Simulation summary

| Crystal | Space group | Case | Theory | Remark | Result | experimental value |
|---|---|---|---|---|---|---|
| Tb2Co3Ge5 | Ibam | (101) surface | DFT-PBEsol | - | WF 4.18 eV | - |
| CsDyCdTe3 | Cmcm | - | r2SCAN+rVV10 | - | lattice thermal conductivity along the a axis at 300 K from the Boltzmann transport equation with r2SCAN 1.59 W/mK; b-axis lattice thermal conductivity at 300 K from the Boltzmann transport equation with r2SCAN 0.46 W/mK; lattice thermal conductivity along [001] at 300 K obtained by solving the BTE with r2SCAN force constants 1.14 W/mK; κ-weighted median phonon MFP (r2SCAN, BTE, 300 K) 15.8 nm; average lattice thermal conductivity κ_L at 300 K without isotope scattering (Boltzmann transport equation, r2SCAN) 1.07 W/mK; four-phonon contribution to the total scattering rate of heat-carrying phonons at 300 K (BTE, r2SCAN) 12.4 % | - |
| Al3La4O10 | No. 139 | - | DFT-PBEsol | - | density ρ 6.78 g/cm³; signed distance to the hull of all other phases (positive above) 35 meV atom⁻¹; electronic density of states at the Fermi level N(E_F) 0.15 per eV per atom | - |
| CGeMn3 | No. 140 | - | r2SCAN, for the best-conducting or the mean polarisation | above a zero of ε1 at 0.29 eV that is too damped to count | lowest plasmon energy (best-conducting or mean polarization) 19.39 eV | - |
| HfTeS | P3m1 | - | r2SCAN+rVV10, for the best-conducting or the mean polarisation | - | threshold energy for interband transitions to give ε″ = 1 (most conductive or averaged polarisation) 0.78 eV | - |
| Ho4MgS7 | No. 8 | - | r2SCAN+rVV10 | 4f levels left out | computed energy gap 1.24 eV | - |
| Fe2NiO24P6Ti3 | No. 146 | - | r2SCAN+U | the magnetic order is undecided | magnetic moment 0.17 μB per atom | - |
| AlPPt5 | No. 123 | - | DFT-r2SCAN | - | mean interband contribution to Im ε between 800 and 2500 nm 24.8; spectrally averaged (700–1350 nm) volume-normalised absorption of a small nanosphere in water 2.2 μm² per μm³; spectrally averaged (400–700 nm) volume-normalised absorption of a small nanosphere in water 10.4 μm² per μm³ | - |
| SSc5Se5 | No. 12 | (101) slab | DFT-r2SCAN | - | WF 3.40 eV | - |
| O6Si2Sn | No. 15 | - | DFT-HSE06 | - | computed direct band gap 5.06 eV; computed E_gap with SO coupling 4.95 eV | - |
| NbSV2 | No. 63 | - | DFT-r2SCAN | - | incompressibility 214 GPa | - |
| double perovskite Ca3O6W | - | (010) slab | r2SCAN+rVV10 | - | E_vac − E_VBM 6.06 eV | - |
| CaF2 | No. 62 | - | DFT-HSE06 | - | computed energy gap 9.94 eV | CaF2 (Fm-3m): optical gap = 11.11 eV (single crystal, synchrotron normal-incidence reflectance) |
| CuInSnSe4 | I-4 | (102) surface | r2SCAN+rVV10 | may be polar | γ_surf 0.63 J m-2 | - |
| Pd5Rh4 | No. 139 | (110) slab | DFT-r2SCAN | - | WF 5.06 eV | - |
| Ba2HfO4 | No. 139 | - | r2SCAN0 | - | computed direct band gap 6.03 eV; density ρ 7.42 g/cm³; signed distance to the hull of all other phases (positive above) -10 meV atom⁻¹ | - |